Calculated properties

PBEsol+DMFT run on Cu3Ag2Co2 (No. 12), (100) face, slab thickness = 8.5 Å finished: largest lasting moment of a d shell in the paramagnet = 1.876 μB, largest instantaneous moment of a d shell = 1.949 μB
PET-OMat-S (machine-learned potential) run on Al3Co4SiGe4 (No. 121) finished: shear modulus (Hill average) = 43.00 GPa, Young's modulus (Hill average) = 115.7 GPa, highest zone-centre vibration of the computed cell = 321.8 cm⁻¹, energy of mixing from CoSiGe and CoAlGe in the P4/nmm structure = -5.632 meV/atom, Poisson's ratio (Hill average) = 0.345, longitudinal speed of sound in a polycrystal = 5.522 km/s
DFT-HSE06 run on TaVO4 (No. 14) finished: largest spin moment on one atom = 1.671 μB
DFT (LDA) run on CsCuCdSe2 (C2/m), neutral Cu vacancy, 30-atom cell, from the pure elements (remark: doubtful: it includes the strain energy of another functional's geometry) finished: formation energy = 0.87 eV
DFT-PBEsol run on Zn6HgS5Se2 (No. 8) (remark: doubtful: it relaxed to a cell whose proportions differ from the given one's by over 8%) finished: computed widest gap near the Fermi level = 0.254 eV, computed gap between filled and empty levels = 0.254 eV
DFT (LDA) run on andalusite (Al2SiO5) (remark: doubtful: it includes the strain energy of another functional's geometry) finished: formation energy = -3.36 eV/atom; vs experimental value: formation enthalpy -2590 kJ/mol, or -3.3559 eV/atom (andalusite, 298 K)
r2SCAN-L run on ZrSrN2 (No. 74) (remark: doubtful: it includes the strain energy of another functional's geometry) finished: formation energy = -1.27 eV/atom
DFT-PBEsol run on Ru5Mo2 (No. 166), (11-20) face, slab thickness = 5.4 Å finished: computed band gap = 0.00 eV
HSE12s+SOC run on ordered GaP0.8Sb0.2 (No. 82), (100) face, slab thickness = 17.6 Å finished: computed smallest direct gap = 1.681 eV
PET-OMat-S (machine-learned potential) run on ordered ZnSnAs0.5Sb1.5 (No. 5) finished: bulk modulus = 42 GPa
r2SCAN+D3(BJ)-ATM run on Cs8SeCl5Br2 (No. 74), middle pair finished: net spin moment of the cell = 2 μB, largest spin moment on one atom = 0.866 μB
AM05 run on reidite (ZrSiO4) (No. 88), C substituting for O, 1 out of 16 (remark: doubtful: it includes the strain energy of another functional's geometry) finished: substitution energy = 8.68 eV
rVV10 run on Pt2HfS3Se3 (No. 8), sheet, 1L finished: formation energy = -0.60 eV/atom
DFT-PBEsol run on HfSe3, sheet finished: electron affinity = 5.09 eV
DFT-r2SCAN run on Nb7SrO9 (No. 123), neutral O monovacancy (site 2 of 4), calculated in a cell of 34 atoms finished: density of states within about 0.4 eV of the Fermi level = 0.298 states/eV per atom
r2SCAN+D3(BJ) run on BiAs3S6 (No. 11), sheet, 1L finished: electron affinity = 4.46 eV
DFT-r2SCAN run on Mg12PdIn3 (P4/mmm), neutral Pd-on-In antisite (site 2 of 2), 32-atom cell finished: mean outward shift of the defect site's first shell of neighbours = -0.096 Å, largest shift of a host atom = 0.168 Å
DFT-r2SCAN run on CdYb2S4 (No. 141), In substituting for Cd, 1 out of 4 finished: substitution energy = -1.07 eV
r2SCAN+D3(BJ)-ATM run on ordered In0.5Ga0.5O (No. 166), (11-20) face, slab thickness = 9.0 Å finished: ionization energy = 4.28 eV
DFT-HSE06 run on CeCs2Cl6 (No. 225), (111) face, slab thickness = 6.1 Å finished: computed band gap = 3.54 eV
DFT-r2SCAN run on CrTi2Zr2N5 (No. 139) finished: volume = 10.6 Å³/atom
r2SCAN+rVV10 run on fergusonite YNbO4 (C2/c), Sb substituting for Y, 1 in 4 finished: computed widest gap near the Fermi level = 2.614 eV, computed gap between filled and empty levels = 2.614 eV; vs experimental value: undoped YNbO4 (C2/c): band gap 4.4 eV (transmittance)
HLE16 run on Ag2RaSiSe4 (No. 23) finished: computed band gap = 1.82 eV
DFT-r2SCAN run on Al2Cu3Ag2 (No. 12), (001) face, slab thickness = 6.9 Å finished: density of states within about 0.2 eV of the Fermi level = 0.243 states/eV per atom
rVV10 run on HfIn2Se3 (No. 11), sheet, 2-layer stack finished: cleavage energy = 0.53 J/m2
vdW-DF-cx run on Ir2CaB2 (No. 70), (010) face, slab thickness = 9.2 Å finished: work function = 4.19 eV
DFT-r2SCAN run on Cu3AlTe4 (P-43m), Ga substituting for Al, 1 in 4 finished: lattice constant a = 5.828 Å, mean distance from the doped site to its 10 nearest neighbours = 2.843 Å, change in volume per atom = -0.068 %
optPBE-vdW run on FeB2 (No. 194), (10-10) face, slab thickness = 9.6 Å (remark: doubtful: it includes the strain energy of another functional's geometry) finished: surface energy = 2.48 J/m2
DFT-PBEsol run on Ga4SiO8 (C2/m), (001) surface, 22.6 Å film finished: surface energy = 1.47 J/m2
DFT-r2SCAN run on AuPt3Ca2Ge4 (No. 115), neutral native Au interstitial, calculated in a cell of 30 atoms finished: largest shift of a host atom = 0.504 Å
HSE03 run on V2BaP2 (No. 139), S substituting for P, 1 out of 10 finished: density of states within about 0.4 eV of the Fermi level = 0.512 states/eV per atom
HISS run on RbH2OF (Pnma), (010) surface, 8.3 Å film finished: computed band gap = 7.85 eV